First-principles data

We ran PBEsol on Sc5In2N7 (C2/m) and found that its enthalpy of formation is -1.42 eV/atom.

When Cs2MnS2 (Ibam) is calculated with PBE, the enthalpy of formation is -1.03 eV/atom.

When BP (P-6m2) is calculated with GFN1-xTB (tight binding), the reciprocal of the direction-averaged inverse hole effective mass is 0.305 m_0.

We ran PBE on Al4ZnMgO8 (No. 216) and found that its atomic volume is 9.7 A^3/atom.

We ran RPBE on TiTa2Zr2Se10 (No. 156) (remark: doubtful: it includes the strain energy of another functional's geometry) and found that its enthalpy of formation is -0.97 eV/atom.

We ran HSE06@PBE on SnGeSi4N8 (No. 6) (-1.2% uniaxial strain along [100]) and found that its calculated lowest direct band-gap energy E_dir is 4.178 eV.

We ran PET-OMat-S (machine-learned potential) on CdAs2O6 (No. 162) and found that its min. optical phonon freq. at Γ (imag. as negative) is 123.6 cm^-1.

We ran CHGNet 0.3.0 (machine-learned potential) on MnCdTe2 (No. 8) (-0.75% biaxial strain in the (001) plane) and found that its ΔE vs. the undeformed cell is 0.335 meV atom⁻¹ and its ⟨σ∥⟩ (tension positive) is -0.200 GPa.

When WSnS5 (No. 107) is calculated with PBE, the min. optical phonon freq. at Γ (imag. as negative) is -30.82 cm^-1.

When Cu3NaO2 (No. 166) is calculated with PBE+D3(BJ) (remark: doubtful: it includes the strain energy of another functional's geometry), the enthalpy of formation is -0.55 eV/atom.

We ran LDA on CoAuLa2Sb4 (No. 115) (-0.75% biaxial strain in the (001) plane) and found that its relative change in the (001) interplanar spacing is 0.985 %.

When BaAgNi2F7 (Imma) is calculated with PBE+U, the largest atomic spin magnetic moment is 1.840 μB.

When Cu6Cl5I (No. 65) is calculated with PET-OMat-S (machine-learned potential), the min. optical phonon freq. at Γ (imag. as negative) is -90.29 cm^-1.

We ran PBEsol on LiSrAlF6 (P312) (on the lattice of LiCaAlF6) and found that its mean nearest-neighbor separation is 1.876 Å and its average Sr-site bond length (6 nearest neighbors) is 2.346 Å.

We ran rev-vdW-DF2 on MoSeTe (No. 187) and found that its atomic volume is 22.8 A^3/atom.

When α-Co (No. 194) is calculated with WC, the density of states N(E) averaged over approximately EF ± 0.2 eV is 0.848 states/eV per atom, the degree of spin polarisation around EF is -61.68 % and the largest atomic spin magnetic moment is 1.613 μB. In experiments on Co (P63/mmc), the ordered moment is 1.72 μB (for Co, 0 K, neutron diffraction).

When Mn2HfSr3O9 (No. 99) is calculated with r2SCAN, the enthalpy of formation is -2.95 eV/atom.

When TaNbCo4 (P-6m2) (spins ferromagnetic) is calculated with PBE, the a is 4.767 Å, the cell length c is 7.729 Å, the mass per unit volume is 11.13 g/cc and the mean nearest-neighbor separation is 2.501 Å.

We ran PBEsol on a nanosheet of MoW2S4Se2 (remark: doubtful) and found that its electron affinity χ is 4.11 eV.

We ran r2SCAN on B2 MgAg (Pm-3m) (remark: without LO-TO splitting) and found that its ω_max(Γ) is 206 cm^-1.

When NiMo2TiGe8 (No. 6) is calculated with PBEsol (remark: doubtful: it includes the strain energy of another functional's geometry), the enthalpy of formation is -0.21 eV/atom.

We ran PBE on TiCs4GeCl12 (No. 166) and found that its bulk elastic modulus is 9 GPa.

When WSnPtSe6 (No. 156) (at 2 GPa) is calculated with rev-vdW-DF2, the relative change in volume ΔV/V0 is -4.788 %.

We ran GW (G0W0@PBE) on Ti2SrBaO6 (No. 123) (at 6 GPa) and found that its calculated lowest direct band-gap energy E_dir is 3.265 eV. Measurements on Ti2SrBaO6 (alloy, Pm-3m) find a smallest direct gap of 3.96 eV (film, optical transmittance).